Computed values

At the MACE-MPA-0 (machine-learned potential) level, tetragonal ordered AlAs₀.₅Sb₀.₅ (No. 115) (biaxially strained by -2% in the (001) plane) shows a volume of 26 Å³ per atom. According to PBEsol, rhombohedral lead iron titanium oxide PbFe₂TiO₆ (No. 146) (biaxially strained by -0.5% in the (0001) plane) has a volume of 11 Å³ per atom. According to PBE, orthorhombic intermetallic Pt₂AgCu₅ (No. 65) (biaxially strained by +1.5% in the (010) plane, cell otherwise fixed) has an energy relative to the unstrained cell of 6.395 meV/atom and a mean in-plane stress, positive in tension of 4.774 GPa. Experiment gives Pt (Fm-3m) a volume of 15.08 Å³/atom (diffraction). According to PBE, cubic platinum (No. 225) has a volume of 16 Å³ per atom. According to r²SCAN, hexagonal Pt₃Ti₃GeSi₂ (No. 174) (at the lattice parameters of Ti₃Co₃GeSi₂) has a density of states within about 0.2 eV of the Fermi level of 0.477 states/eV per atom. According to PBE+D3(BJ), trigonal ordered NbS₀.₅SeTe₀.₅ (No. 156) (biaxially strained by -0.5% in the (0001) plane) has a strain normal to the (0001) plane of 0.256 %. Experiment gives unstrained Pd3Fe (Cu3Au type, Pm-3m) an ordered moment of 2.73 μB (for Fe, 300 K, neutron diffraction and magnetization). At the PBE level, cubic intermetallic Pd₃Fe (No. 221) (at the lattice parameters of Ni₃Fe) shows a density of states within about 0.2 eV of the Fermi level of 0.966 states/eV per atom, a mean Fermi velocity of 3.284 10⁵ m/s, a spin polarisation near the Fermi level of -48.20 % and a largest spin moment on one atom of 2.804 μB. According to MACE-MPA-0+D3(BJ) (machine-learned potential), YGaO3 (P3m1) has a volume of 13 Å³ per atom. According to PBE, InAlO3 (Imma) (+2% biaxial strain in the (010) plane) has an energy relative to the unstrained cell of 9.683 meV/atom and a mean in-plane stress, positive in tension of 7.640 GPa. Experiment gives unstrained V2Zr (Fd-3m) a volume of 17.01 Å³/atom (diffraction). At the r²SCAN level, C15 V₂Zr (biaxially strained by -1.2% in the (001) plane) shows a volume of 16 Å³ per atom. At the PBEsol level, Ta5N6 (P63/mcm) (+4.5% biaxial strain in the (10-10) plane, other dimensions held) shows a computed band gap of 0.0 eV. According to SevenNet-l3i5 (machine-learned potential), hexagonal barium niobium oxide BaNbO₃ (No. 194) has a lowest optical phonon at the zone centre (negative if imaginary) of -58.23 cm⁻¹. At the PET-OMat-S (machine-learned potential) level, beta-silicon nitride (uniaxial [11̄00] strain of -1%) shows an energy relative to the unstrained cell of 1.077 meV/atom and a uniaxial stress, positive in tension of -3.182 GPa. In the lab, NbFeB (P-62m) shows a volume of 11.22 Å³/atom (diffraction). According to MACE-MPA-0 (machine-learned potential), NbFeB (P-62m) has a volume of 11 Å³ per atom. Experiment gives YAlO3 (P63/mmc) a volume of 12.34 Å³/atom (diffraction). According to PET-OMat-S (machine-learned potential), hexagonal YAlO3 (P63/mmc) has a volume of 12 Å³ per atom. At the rev-vdW-DF2 level, hexagonal zinc tin sulfide ZnSnS₂ (No. 187) shows a volume of 28 Å³ per atom. At the HSE06 level, CaFe2O4-type Co₂CaO₄ (uniaxial [100] strain of -0.5%) shows a computed band gap of 3.5 eV. At the HSEsol level, tetragonal ordered Ga₀.₄Al₀.₆As (No. 119) shows a computed band gap of 1.7 eV. At the LDA level, MoTiSTe3 (P3m1) (remark: doubtful: it includes the strain energy of another functional's geometry) shows an energy of formation of -0.6 eV per atom. According to PBEsol, cubic potassium bismuthide (No. 225) (pressure: 2 GPa) has a mean electron mass of 0.09 electron masses. Measurements on Co2Al5 (P63/mmc) find a = 7.672, c = 7.605 Å and a density of 4.329 g/cm³ (X-ray). According to r²SCAN, hexagonal intermetallic Co₂Al₅ (No. 194) has a lattice constant a of 7.605 Å, a lattice constant c of 7.513 Å, a density of 4.462 g/cm³, a mean distance to the nearest neighbour of 2.366 Å, a shortest distance from Co to its first shell of neighbours of 2.322 Å and a longest distance from Co to its first shell of neighbours of 2.895 Å. At the r²SCAN level, tetragonal barium strontium titanium oxide BaSr₂Ti₃O₉ (No. 123) (biaxially strained by -0.8% in the (001) plane) shows a lattice constant a of 3.910 Å, a lattice constant c of 11.89 Å, a density of 5.483 g/cm³, a mean distance to the nearest neighbour of 2.119 Å, a shortest distance from O to its first shell of neighbours of 1.952 Å and a longest distance from O to its first shell of neighbours of 2.034 Å. According to r²SCAN, triclinic Zr₇P₄O₈ (No. 2) (uniaxial [010] strain of +0.5%) has a longest distance from P to its first shell of neighbours of 2.732 Å and a mean transverse strain of -0.158 %. At the EAM (force field) level, trigonal intermetallic WMo₂ (No. 164) (biaxially strained by -0.5% in the (0001) plane) shows an energy relative to the unstrained cell of 1.224 meV/atom and a mean in-plane stress, positive in tension of -2.471 GPa. At the PBE level, rock-salt indium monotelluride (pressure: 6 GPa) (remark: without LO-TO splitting) shows a top optical phonon of 110 cm⁻¹. According to PBEsol, trigonal K₃Sb₂Cl₉ (No. 150) has a computed band gap of 2.3 eV. According to PBEsol, orthorhombic sodium lithium telluride Na₂LiTe₃ (No. 63) has a density of 4.144 g/cm³, a mean distance to the nearest neighbour of 3.043 Å, a lattice constant a of 14.06 Å, a lattice constant b of 8.158 Å, a lattice constant c of 6.090 Å and a mean distance from the Te site to its first shell of neighbours of 2.983 Å. According to LDA, trigonal Re₂CaPAs (No. 156) (pressure: 4 GPa) has a volume of 18 Å³ per atom. According to PBEsol, BaAl2HfO6 (I-42m) has a hole mass (harmonic mean over directions) of 0.967 m_e. At the BLYP level, tetragonal thorium phosphide ThP₂ (No. 129) shows a volume of 23 Å³ per atom. According to PBE, CdSiBi2 (I-42d) has a volume of 35 Å³ per atom. According to PBEsol, a sheet of PbBi2Se4 (+3% uniaxial strain in its plane, at right angles to a shortest lattice vector) has a computed band gap of 0.6 eV.